First-principles data

- Hf₂SnZrSi₄O₁₆ (space group Immm): GGA-PBE calculated bandgap 2.14 eV
- low-temperature 2H-MnBaO₃, uniaxial [0001] strain of +0.5%: GGA-PBE calculated bandgap 0.32 eV
- VTaGe4 (space group Pmc21), +1% uniaxial strain along [001]: r²SCAN maximum first-shell Ta–neighbour separation r_max 2.936 Å, mean strain normal to the load axis -0.281 %
- TiTa3Nb2C3 (space group Cm), -1% biaxial strain in the (001) plane: GGA-PBEsol atomic volume 13.3 Å³/atom
- rocksalt SnTe (space group Fm3̄m): optB88-vdW atomic volume 33.0 Å³/atom [observed: volume 31.45 Å³/atom (diffraction)]
- rocksalt MgS: BLYP+D3 atomic volume 18.3 Å³/atom [observed: volume 17.61 Å³/atom (diffraction)]
- Zn₃Mg₄O₇ (space group Imm2), +1% equibiaxial strain in (010): GGA-PBE atomic volume 10.0 Å³/atom
- MoWS₂Se₂, two-dimensional crystal, +3.2% in-plane biaxial strain: GGA-PBE (remark: doubtful) electron affinity 4.19 eV
- InSc₅N₆ (space group Cmmm), -1% equibiaxial strain in (100): AM05 calculated lowest direct band-gap energy E_dir 0.389 eV
- Mg₂Na₂CS (space group Pmm2): GGA-PBEsol calculated bandgap 0.00 eV
- ordered Cd₀.₂Zn₀.₈Se (space group I4̄m2), +1.2% equibiaxial strain in (001): LDA me* 0.08 m0
- SnHfZn₂O₆ (space group R3), uniaxial [112̄0] strain of +0.5%: SevenNet-l3i5+D3(BJ) (machine-learned potential) strain energy per atom 0.182 meV/atom, stress along the uniaxial loading direction (positive for tension) 1.006 GPa
- AlSc₂N₃ (space group P3̄m1): GGA-PBE compression modulus 212 GPa
- MnPb₂Re₆O₁₈ (space group R3̄m): PBE+U lattice parameter a 10.60 Å, unit cell dimension c 11.30 Å
- TiSrO₃ (space group Amm2): GW (G0W0@PBE) calculated bandgap 3.48 eV [observed: TiSrO3 (cubic perovskite): band gap 3.3 eV (stated as direct at zone centre)]
- Au₂ZnSb₂ (space group I4/mmm): GGA-PBE ΔHf 0.16 eV per atom